r2SCAN predicts that Mg3Zn3SSe5 (No. 8) (1 + 1 superlattice) has a mean electron mass of 0.17 m_e.

r2SCAN gives a 2D sheet of Ge2SbScSe5 (remark: doubtful) an ionization energy of 4.96 eV.

MS2 predicts that La2SbO2 (No. 139) (remark: doubtful: it includes the strain energy of another functional's geometry) has an energy of formation of -2.86 eV/atom.

PBE predicts that vanadium (No. 229) has a lattice constant a of 2.998 Å, a density of 6.277 g/cm³, a mean distance to the nearest neighbour of 2.597 Å and a mean distance from V to its 8 nearest neighbours of 2.597 Å. Experiment gives it a = 3.02 Å (cubic) and a density of 6.11 g/cm³ (bcc).

BLYP gives yttrium orthoaluminate (No. 167) a theoretical band gap of 5.01 eV.

LDA predicts that a sheet of VPO3 (two layers, parallel, O over a deeper O) (remark: doubtful: it includes the strain energy of another functional's geometry) has a binding energy of the two layers of -1.397 J/m².

PBE gives ordered Mo0.5W0.5O3 (No. 225) (1 + 1 superlattice) (remark: doubtful: the gap is so narrow that the bands may be inverted) a mean electron mass of 0.22 m_e.

PBE predicts that ordered Si0.5Ge0.5 (No. 51) (4 + 4 superlattice) has a mean distance from Ge to its 4 nearest neighbours of 2.458 Å.

PBEsol gives ordered AlAs0.5P0.5 (No. 47) (3 + 3 superlattice) a density of states within about 0.4 eV of the Fermi level of 0.329 states/eV per atom.

PBEsol predicts that ScGaInN3 (No. 7) (2 + 2 superlattice) has a volume of 13.6 Å³/atom.

Stillinger-Weber (force field) gives Zn4SeSTe2 (No. 156) (2 + 2 superlattice) a volume of 24.9 Å³/atom.

PBE+D3(BJ) gives a 2D sheet of BiSbSe2Te (two layers, parallel, Se over Sb) a lattice constant a of 4.146 Å, a mean distance to the nearest neighbour of 2.900 Å, a height between the outermost atoms of 17.26 Å and a spacing of the two layers' centres of 10.02 Å.

rigid-ion Morse (force field) gives BaSrZrTiO6 (No. 25) (2 + 2 superlattice) (remark: doubtful) a volume of 13.6 Å³/atom.

PBE+D3(BJ) gives a 2D sheet of ordered Zr0.5Ti0.5Br (two layers, parallel, Br over Ti) (remark: doubtful) a work function of 4.11 eV.

HSE06 gives SnGeTeSe (No. 8) (2 + 2 superlattice) a theoretical band gap of 0.36 eV.

PBE+D3(BJ) predicts that a 2D sheet of TlGaSeTe (two layers, turned 180°, Te over Se) has a lattice constant a of 4.061 Å, a mean distance to the nearest neighbour of 2.655 Å, a height between the outermost atoms of 14.42 Å and a spacing of the two layers' centres of 9.117 Å.

rev-vdW-DF2 predicts that HfZrNb2Se8 (No. 10) has a density of states within about 0.4 eV of the Fermi level of 0.460 states/eV per atom.

PBEsol gives Co2PtCu (No. 10) an energy of formation of 0.06 eV/atom.

PBE+D3(BJ) predicts that a 2D sheet of nickel bromide (two layers, turned 180°, Br over a deeper Br) has a net moment of 0.67 μB/atom.

PBEsol predicts that cubic perovskite strontium hafnate has a volume of 13.7 Å³/atom.

rigid-ion Morse (force field) gives A-type scandium oxide a volume of 11.7 Å³/atom. Experiment gives Sc2O3 (Ia-3) a volume of 11.89 Å³/atom (296 K, diffraction).

r2SCAN predicts that Zn6SSe5 (No. 8) has a mean distance from Zn to its 4 nearest neighbours of 2.435 Å.

optB86b-vdW gives hexagonal FeNiGe a volume of 12.0 Å³/atom.

r2SCAN+rVV10 gives a 2D sheet of tungsten disulfide (remark: doubtful: it includes the strain energy of another functional's geometry) an energy of formation of -0.91 eV/atom.

PBE predicts that NaLiTi4O6 (No. 164) (1 + 1 superlattice) has a density of 4.383 g/cm³, a mean distance to the nearest neighbour of 2.127 Å, a lattice constant a of 3.034 Å, a lattice constant c of 15.09 Å, a mean distance from Na to its 6 nearest neighbours of 2.383 Å and a mean distance from Li to its 6 nearest neighbours of 2.189 Å.

PBE+D3(BJ) predicts that a 2D sheet of thallium(I) oxide (two layers, parallel, Tl over Tl) has an ionization energy of 4.50 eV.

PBE predicts that ordered NiSi0.25Ge0.75 (No. 6) has a mean distance from Ni to its 10 nearest neighbours of 2.564 Å.

SevenNet-l3i5 (machine-learned potential) gives MnNi6Co (No. 38) a volume of 10.9 Å³/atom.

PBE+D3(BJ) gives Hf2S2TeSe (No. 156) (2 + 2 superlattice) a volume of 23.9 Å³/atom.

mBJ predicts that Sc2AlGaN4 (No. 123) (1 + 1 superlattice) has a hole mass (harmonic mean over directions) of 0.381 m_e.

PBEsol gives scandium aluminate (No. 8) a density of 3.581 g/cm³, a mean distance to the nearest neighbour of 1.866 Å, a lattice constant a of 12.51 Å, a lattice constant b of 3.109 Å, a lattice constant c of 5.914 Å and a β of the conventional cell of 104.8 °. Experimentally, ScAlO3 (perovskite, Pnma) has a density of 4.28 g/cm³.

PBE+D3(BJ) predicts that 1T-hafnium disulfide (No. 164) has a bulk modulus of 41 GPa. In the lab, it shows a bulk modulus of 31.9 GPa.